First-principles data

[the study of doping limits (r2SCAN, against HSE06's band edges)] tetragonal Ag₂HgGeTe₄ (I-4, no. 82): n-type doping limit below the conduction-band bottom = -0.02 eV, p-type doping limit above the valence-band top = -0.01 eV
[r2SCAN+rVV10] RbSeS4 (P-1): formation energy = -0.38 eV per atom
[r2SCANh] triclinic NaAg₁₅Ga₁₆Te₈S₂₄ (P1, no. 1): calculated band gap = 2.04 eV
[r2SCAN meta-GGA] NaMgF3 (Pnma): bulk modulus = 78 GPa; vs measured: bulk modulus 75.6 GPa (single crystal, Brillouin scattering)
[HSE06 hybrid DFT] Ca2SeS (P-4m2): calculated least direct gap = 4.10 eV
[r2SCAN meta-GGA] NpPd2Si2 (I4/mmm): density = 9.65 g/cm³, energy above competing phases = -67 meV/atom, cohesive energy = 5.22 eV/atom, states at Fermi level = 0.56 per eV per atom
[r2SCAN meta-GGA] triclinic La₃₆W₅AsO₇₂ (P-1, no. 2): formation energy = -3.44 eV per atom
[RPBE] BaPd5As2 (Immm), (103) surface: surface energy = 0.57 J/m²
[r2SCAN+rVV10] Rh3Tl2S2 (R-3m): bulk modulus = 103 GPa
[r2SCAN+rVV10] tetragonal Ag₂HgGeSe₄ (I-42m, no. 121): density = 6.40 g/cm³, energy above competing phases = 23 meV/atom, cohesive energy = 2.96 eV/atom
[HSE06 hybrid DFT] Bi5Fe2O12 (C2/m): calculated band gap = 0.00 eV
[HSE06 hybrid DFT] monoclinic Bi₂AsS₂ (C2/m, no. 12): calculated band gap = 0.70 eV
[r2SCAN meta-GGA] cubic Co₂₅Ru₄ (I-43m, no. 217): formation energy = 0.04 eV per atom
[r2SCAN+rVV10] tetragonal Hg₄BeSe₅ (I-4, no. 82), Heᵢ defect: binding energy of one added He atom = -0.37 eV, volume that one added He atom takes up = 3.1 Å³, change of the cell's net moment with one He atom added = 0.00 μB
[r2SCAN+rVV10] tetragonal KIn₂Bi₃ (P-42₁m, no. 113): magnetic moment = 0.00 μB per atom
[r2SCAN meta-GGA] ErRh3Ge7 (R-3c): energy of the cheapest swap of two unlike atoms = 2.06 eV
[HSE06 hybrid DFT] praseodymium stannate pyrochlore (remark: 4f levels left out): calculated band gap = 4.45 eV
[r2SCAN meta-GGA] K2AuBi (Cmcm): calculated least direct gap = 1.33 eV
[r2SCAN meta-GGA] orthorhombic Y₄NiGa₃ (Pmm2, no. 25): volume = 23.0 Å³ per atom
[HSE06+D3] rhombohedral ScInTe₃ (R3m, no. 160): formation energy = -0.89 eV per atom
[r2SCAN meta-GGA] La6Ir3Zn (P21/m): calculated band gap = 0.00 eV
[r2SCAN meta-GGA] tetragonal CrB (I41/amd): shear modulus = 244 GPa, Young's modulus = 562 GPa
[DD-r2SCANH] orthorhombic K₂LiAlP₂ (Ibam, no. 72): excess of the least direct gap over the band gap by DD-r2SCANH = 0.37 eV
[HSEsol] orthorhombic Cu₃TaTe₂Se₂ (Cmm2, no. 35): magnetic moment = 0.00 μB per atom
[HSE06 hybrid DFT] N-niobia: calculated least direct gap = 3.48 eV; vs measured: Nb2O5 (orthorhombic, Pbam): band gap 3.5 eV
[r2SCAN meta-GGA] Ta7Nb8PbC16 (P-1): density = 10.90 g/cm³, energy above competing phases = 219 meV/atom, cohesive energy = 7.67 eV/atom, states at Fermi level = 0.31 per eV per atom
[r2SCAN meta-GGA] (212)-oriented orthorhombic Mo₁₂NiSi₃ surface (Pmmm, no. 47) (remark: on (212), with the saddle 0.64 eV below the gas): barrier to splitting gaseous NH3 in r2SCAN = 0.00 eV
[DFT (PBEsol)] monoclinic Ta₄CN (C2/m, no. 12): volume = 13.4 Å³ per atom
[r2SCAN meta-GGA] tetragonal Sr₃Nb₂O₇ (I4/mmm, no. 139): elongation of the equilibrium shape = 1, flatness of the equilibrium shape = 1.15, share of the equilibrium shape on its main form of face = 29 %, mean surface energy of the equilibrium shape = 1.053 J/m², formation energy of a 5 nm particle = -2.951 eV per atom, sphericity of the equilibrium shape = 0.92
[r2SCAN meta-GGA] trigonal Hf₆C (P-31m, no. 162): elongation of the equilibrium shape = 1.18, flatness of the equilibrium shape = 1, share of the equilibrium shape on its main form of face = 41 %, mean surface energy of the equilibrium shape = 1.99 J/m², formation energy of a 5 nm particle = 0.036 eV per atom, sphericity of the equilibrium shape = 0.95
[r2SCAN meta-GGA] tetragonal Mg₁₄CdZnO₁₆ (P4/mmm, no. 123): volume = 9.6 Å³ per atom
[r2SCAN+rVV10] (11-23)-oriented rhombohedral GaSn₆Te₈ surface (R-3, no. 148): work function = 4.84 eV